First-principles data

With PET-MAD-S 1.6 (machine-learned potential), we obtain for δ′-NbN [P63/mmc] (started as NiAs type) a B0 of 276 GPa. In the lab, NbN (hexagonal epsilon-NbN, P63/mmc) shows a bulk modulus of 360 GPa (powder, synchrotron XRD in diamond-anvil cell).
Calculations on CdMg3O4 [P3m1] with PET-OMat-S (machine-learned potential) yield a B0 of 106 GPa.
With PBE, we obtain for AsGa3P2 [No. 156] (on the lattice of In3P2As) a B0 of 18 GPa.
With PBEsol, we obtain for ScCu3Ga2O6 [C2/m] a B0 of 158 GPa.
With LDA, we obtain for zinc blende gallium(III) nitride a B0 of 202 GPa. Measurements on GaN (P63mc) find a bulk modulus of 210 GPa (isotropic average of measured elastic constants).
Calculations on cubic Laves phase LaAl2 [Fd-3m] with r2SCAN yield a B0 of 71 GPa. In the lab, it shows a bulk modulus of 69 GPa.
With PET-OMat-S (machine-learned potential), we obtain for zirconium tungsten carbide (ZrWC) [No. 156] (on the lattice of TiWC) a B0 of 366 GPa.
Calculations on Li2O6SbTa [No. 148] with PBE yield a B0 of 148 GPa.
With PET-OMat-S (machine-learned potential), we obtain for bcc chromium metal a B0 of 204 GPa. In the lab, it shows a bulk modulus of 160.2 GPa.
Calculations on the Ni-Cu-Sn compound Ni5CuSn6 [No. 164] with SevenNet-l3i5 (machine-learned potential) yield a B0 of 108 GPa.
With LDA, we obtain for SeSn3Te2 [No. 164] a B0 of 54 GPa.
With PBEsol+D3, we obtain for cubic perovskite cesium germanium tribromide a B0 of 31 GPa.
With PBE, we obtain for sodium lithium vanadium oxide (NaLiV2O4) [No. 164] (on the lattice of NaLiNb2O4) a B0 of 80 GPa.
With PET-OMat-S+D3(BJ) (machine-learned potential), we obtain for yttrium scandium gallium nitride (YScGa2N4) [No. 82] a B0 of 141 GPa.
With PBE+D3(BJ), we obtain for AsCd2Cl [No. 156] a B0 of 31 GPa.
With PET-OMat-S (machine-learned potential), we obtain for BIn4Sb5 [No. 8] a B0 of 43 GPa.
With PET-OMAD-S (machine-learned potential), we obtain for bcc lithium metal a B0 of 13 GPa. In the lab, Li (Im-3m) shows a bulk modulus of 12 GPa (298 K).
With MACE-MPA-0+D3(BJ) (machine-learned potential), we obtain for lutetium indium aluminum oxide (LuInAl2O6) [No. 8] a B0 of 148 GPa.
With PBEsol, we obtain for GeMg4O8Si [No. 216] (on the lattice of Mg4SnSiO8) a B0 of 128 GPa.
With PBE+D3(BJ), we obtain for Zr4S2Se3Te3 [P3m1] a B0 of 38 GPa.
Calculations on Pt (platinum) with PBE yield a B0 of 250 GPa. In the lab, Pt (Fm-3m) shows a bulk modulus of 277 GPa (equation of state from compression to 100 GPa).
Calculations on titanium molybdenum nitride (TiMoN2) [No. 164] with PET-MAD-S 1.6 (machine-learned potential) yield a B0 of 282 GPa.
Calculations on cubic perovskite PZO with LDA yield a B0 of 182 GPa. In the lab, PbZrO3 (orthorhombic (I), Pbam) shows a bulk modulus of 154 GPa (K0' fixed at 4, Birch-Murnaghan fit, X-ray diffraction).
With r2SCAN, we obtain for RuGe [Pm-3m] a B0 of 233 GPa.